Simulation summary

Task: estimate the r²SCAN+D4 result for double perovskite Ba2MgWO6 in Fm-3m (remark: the highest polar mode's).
Answer: zone-center transverse-optic mode frequency ωTO 597 cm^-1

Task: estimate the r²SCAN0 result for Ho-211 (BaHo2CuO5).
Answer: cell length a 12.057 Å, length of lattice vector b 5.611 Å and c-axis lattice parameter 7.067 Å
When it is measured, a = 12.182, b = 5.663, c = 7.134 Å (diffraction, on the paper's own axes).

Q: What does RPBE give for α′-NaV2O5 (remark: of the electrons alone, at long wavelengths)?
A: The optical index n is 2.51 and the refractive index anisotropy (Δn) is 1.39.

Task: estimate the GLLB-SC result for K2Mn(SO4)2·2H2O in P-1 (on the r2SCAN+U structure).
Answer: calculated band gap 8.02 eV